With DFT-PBEsol, we obtain for MgMnMo2O8 (space group #3) (biaxial ε∥ = +0.5%, (010) plane) a hole conductivity effective mass (directional harmonic mean) of 0.966 m0, a largest single-site spin moment (m_max) of 4.125 μ_B, an elastic strain energy of 0.331 meV/atom and an average in-plane normal stress (+ tensile, − compressive) of 1.246 GPa. Calculations on Ca3CuRh (space group #11) with DFT (r2SCAN) yield a unit-cell edge length a of 7.754 angstrom, a lattice parameter b of 4.256 angstrom, a unit-cell edge length c of 8.147 angstrom, a crystal density of 3.856 g/cm^3, a mean nearest-neighbour distance of 2.828 angstrom and an interaxial angle β in the conventional cell of 113.3 °. With r2SCAN+rVV10, we obtain for Ba6MgAu (space group I4/mmm) a heat of formation of -0.16 eV atom⁻¹. Calculations on LaMg2P3Zn (space group #194) with DFT (r2SCAN) yield an effective mass of electrons of 0.46 m0. With r2SCAN-L, we obtain for Pd7Ta (space group #12) an average DOS within approximately ±0.2 eV of the Fermi level of 0.614 states/eV per atom. With SevenNet-0 (machine-learned potential), we obtain for LiNa2F6 (space group P321) a heat of formation of -1.67 eV atom⁻¹. With GW (G0W0@PBE), we obtain for HfO4Sn (space group #115) a calculated bandgap energy of 3.20 eV. With hybrid DFT (HSE06), we obtain for BPd2 (space group #58) an average DOS within approximately ±0.2 eV of the Fermi level of 0.198 states/eV per atom. Calculations on ordered GeTe0.5Se0.5 (space group #123) (uniaxial strain ε = +0.5% along [110]) with SCAN+rVV10 yield an elastic strain energy of 0.193 meV/atom and a σ (uniaxial, tension positive) of 0.880 GPa. Calculations on CrInPt2 (space group #123) with hybrid DFT (HSE06) (remark: doubtful: the run may have ended in a false, metastable or unconverged electronic or spin state) yield a magnetization M of 0.02 Bohr magnetons per atom. With DFT-PBEsol, we obtain for CoRh2Se6 (space group #12) a V/N of 18.0 A^3/atom. Calculations on C18H10Cl2 (space group #2) (at 3 GPa) with r2SCAN+D3(BJ)-ATM yield a V/N of 9.0 A^3/atom. Experiment gives C18H10Cl2 (P-1) at ambient pressure a volume of 10.80 Å³/atom (293 K, diffraction). Calculations on AgAlSiTe4 (space group #82) (+2.4% uniaxial deformation along [001], cell otherwise fixed) with DFT (r2SCAN) yield a calculated bandgap energy of 1.55 eV. With AM05, we obtain for Hf2Al2C3 (space group C2/m) (on the lattice of Hf2V2C3) an average DOS within approximately ±0.2 eV of the Fermi level of 0.273 states/eV per atom. With SevenNet-0 (machine-learned potential), we obtain for La2NP (space group #129) a V/N of 23.8 A^3/atom. Calculations on MgV2O5 (space group Cmcm) with DFT (r2SCAN) yield a unit-cell edge length a of 3.668 angstrom, a lattice parameter b of 10.01 angstrom, a unit-cell edge length c of 10.99 angstrom, a crystal density of 3.393 g/cm^3, a mean nearest-neighbour distance of 1.804 angstrom and a shortest O–X distance (X in the first shell) of 1.633 angstrom. In the lab, it shows a = 3.692 Å (X-ray diffraction, on the paper's own axes). With vdW-DF2, we obtain for ordered Zr0.5Ti0.5S0.5Se1.5 (space group #6) (remark: doubtful: it includes the strain energy of another functional's geometry) a heat of formation of -1.34 eV atom⁻¹. Calculations on selenious anhydride (space group #1) with rev-vdW-DF2 yield a Hill shear modulus of 10.20 GPa, a modulus of elasticity (Hill average) of 26.34 GPa and a VRH Poisson's ratio of 0.290. Calculations on ordered W0.5Mo0.5AsBr (space group #156) (biaxial ε∥ = -2%, (0001) plane) with r2SCAN+rVV10 yield a calculated bandgap energy of 0.67 eV. Calculations on NbZrInAl (space group P4mm) with PET-OMAD-S (machine-learned potential) (remark: without LO-TO splitting) yield a maximum zone-center phonon frequency (no LO-TO splitting) of 314 1/cm. With hybrid DFT (HSE06), we obtain for Cs2PtSb2 (space group #63) (remark: doubtful: it includes the strain energy of another functional's geometry) a heat of formation of -0.61 eV atom⁻¹. With SCAN+rVV10, we obtain for Cl4FrK2Rb (space group #10) a heat of formation of -2.23 eV atom⁻¹. With r2SCAN+D3(BJ)-ATM, we obtain for MgO3V (space group #148) (alternating spin-up and spin-down (10-10) planes) a V/N of 9.9 A^3/atom. When MgO3V (Cmmm) is measured, the volume is 13.88 Å³/atom (diffraction). Calculations on AlN2Nb3 (space group #194) with SevenNet-l3i5 (machine-learned potential) yield a lowest ω_opt(Γ) (< 0 if imaginary) of 49.76 1/cm. Calculations on SiMnSe4 (space group C2/m) (+0.5% biaxial strain in the (100) plane) with hybrid DFT (HSE06) yield a calculated bandgap energy of 0.00 eV. Calculations on BeFeSi (space group #107) with hybrid DFT (HSE06) yield a V/N of 9.4 A^3/atom. With HSE06+D3(BJ), we obtain for ordered TiCl1.5Br1.5 (space group #38) (biaxially strained by +3% in the (010) plane, cell otherwise fixed) a calculated direct gap Eg,dir of 1.658 eV. With r2SCANh, we obtain for Pb4Zn4S7Se (space group P3m1) (on the lattice of Pb4Cd4S7Se) a calculated bandgap energy of 1.30 eV. Calculations on Co7Cu (space group #225) with PBEsol+DMFT yield a long-time d-shell moment in the paramagnet (maximum over sites) of 0.915 μ_B, a maximum equal-time d-shell moment of 1.643 μ_B and a quasiparticle mass renormalisation of 2.627. Calculations on Bi3KMg4 (space group #123) with PET-OMat-S (machine-learned potential) yield a lowest ω_opt(Γ) (< 0 if imaginary) of 37.62 1/cm. Calculations on Co2InZr (space group #225) with DFT (LDA) yield a magnetization M of 0.14 Bohr magnetons per atom. Calculations on strontium nitride chloride (space group #227) with OFR2 yield a calculated direct gap Eg,dir of 1.456 eV.